DFT results

## Y8P4Se3 (space group C2/m)
HSE06 results
DOS within ~0.4 eV of E_F: 0.294 states/eV per atom

## monoclinic Lu4SO7 (space group Cm)
r²SCAN+D4 results
remark: doubtful
hole eff. mass (directional harmonic avg.): 2.510 m0

## tetragonal CuSnSb2 (space group I-42d), (110) facet, t_film = 6.5 Å
HSE06 results
remark: doubtful
DOS within ~0.2 eV of E_F: 0.509 states/eV per atom

## triclinic SrMg5SeS5 (space group P1)
PET-OMAD-S (machine-learned potential) results
volume: 19.4 Å³/atom

## SrZnSi (space group P63/mmc), neutral Sr vacancy, 24-atom cell
AM05 results
DOS within ~0.4 eV of E_F: 0.424 states/eV per atom

## Au3Ag4In2 (space group C2/m), (001) surface, 8.2 Å film
r²SCAN+SOC results
remark: doubtful: it includes the strain energy of another functional's geometry
surface energy: 1.04 J m⁻²

## orthorhombic ZrSe5 (space group Cmcm), ultrathin sheet, 2 ML
rev-vdW-DF2 results
E_vac − E_F: 5.22 eV

## tetragonal RuZnSn4 (space group I4/mcm), neutral V_{Sn}, 24-atom supercell, referenced to the pure elements
r2SCAN results
E_form: 0.76 eV

## cubic nickel diantimonide (space group Pa-3), (001) facet, t_film = 6.2 Å
HSE12s results
remark: doubtful: it includes the strain energy of another functional's geometry
surface energy: 0.52 J m⁻²

## trigonal Ti3Cr3CN5 (space group P3m1)
LDA results
remark: not the ground state
DOS within ~0.4 eV of E_F: 0.657 states/eV per atom
spin polarization near E_F: 35.75 %
largest local spin magnetic moment μ_spin: 2.397 Bohr magnetons

## tetragonal Ba2SnBi2 (space group P4/mbm), neutral H_{i}, 30-atom supercell, referenced to the pure elements
r²SCAN+SOC results
remark: doubtful: it includes the strain energy of another functional's geometry
E_form: 0.38 eV

## orthorhombic CaTi2O4 (space group Cmcm), Fe_{Ca}, 1/6 substitution
HSE06 results
remark: doubtful: the cells may be in different spin or electronic states, so their differences needn't come from the stated change
DOS within ~0.4 eV of E_F: 0.003 states/eV per atom

## tetragonal Ti2Si (space group I4/mcm), (100) facet, t_film = 12.2 Å
HSE06 results
remark: doubtful: it includes the strain energy of another functional's geometry
surface energy: 2.95 J m⁻²

## rhombohedral InGa4N2As3 (space group R3m), (11-20) facet, t_film = 3.7 Å
N12 results
electron affinity: 3.29 eV

## La2SeF2Cl2 (space group R-3m), sheet, 2 layers
r²SCAN+rVV10 results
valence band maximum below the vacuum level: 7.01 eV

## orthorhombic Mg2Au3Cu (space group Cmmm), (010) facet, t_film = 20.2 Å
WC results
DOS within ~0.2 eV of E_F: 0.265 states/eV per atom

## tetragonal Ba3O2 (space group I4_1md)
MACE-MPA-0 (machine-learned potential) results
softest optical mode frequency at q = 0 (negative if unstable): 20.09 cm^-1

## B2 neptunium monoarsenide
PBEsol results
bulk modulus: 106 GPa
experimental value: NpAs (Fm-3m): bulk modulus = 70 GPa (high-pressure X-ray diffraction)

## Ca4PdAg (space group P4/mcc), (110) surface, 10.4 Å film
r2SCAN results
surface energy: 0.63 J m⁻²

## trigonal VWAl (space group P3m1), (11-20) facet, t_film = 8.7 Å
PBEsol results
computed band gap: 0.00 eV

## orthorhombic Zr2Zn3 (space group Fdd2), (100) facet, t_film = 6.9 Å
optPBE-vdW results
computed band gap: 0.00 eV

## Sc6PtTe2 (space group P31m), neutral Pt-on-Sc antisite (11-fold site), 27-atom cell
HSE06 results
DOS within ~0.4 eV of E_F: 0.622 states/eV per atom

## orthorhombic BaPb4TeS4 (space group Imm2)
HSE06 results
volume: 29.4 Å³/atom

## 3R-tantalum(IV) selenide (space group R3m), In_{Ta}, dopant: In, 14.3%
HSE06+D3(BJ) results
DOS within ~0.4 eV of E_F: 0.382 states/eV per atom

## trigonal Nb6WCN6 (space group P3m1)
MS0 results
remark: doubtful: it includes the strain energy of another functional's geometry
ΔH_f: -0.99 eV per atom

## triclinic Ir4P5N3 (space group P1)
LDA results
computed band gap: 0.27 eV

## monoclinic Ba2Cu4Zn5 (space group C2/m), (001) facet, t_film = 18.7 Å
BLYP results
E_vac − E_F: 1.99 eV

## CuSbTe (space group Pnma)
PET-OMat-S (machine-learned potential) results
volume: 29.0 Å³/atom

## WP2 (space group C2/m), S substituting for P (8-fold site), 1 in 24
PBEsol results
DOS within ~0.4 eV of E_F: 0.309 states/eV per atom

## monoclinic K2RuF2Cl4 (space group C2/m), neutral H_{i}, 36-atom supercell, referenced to the pure elements
N12 results
remark: doubtful: it includes the strain energy of another functional's geometry
E_form: 2.48 eV

## monoclinic lithium titanium pyrophosphate (space group P2_1), neutral V_{Ti}, supercell of 44 atoms
PBEsol results
remark: doubtful: a label or description may not fit the structure that was computed
computed widest band gap in the vicinity of the Fermi level: 2.338 eV
computed energy gap between occupied and unoccupied states: 2.338 eV

## hexagonal Ta3V2CN4 (space group P-6m2), neutral Vac_{N} (next to 6 Ta), supercell of 40 atoms
HSE06 results
DOS within ~0.4 eV of E_F: 0.231 states/eV per atom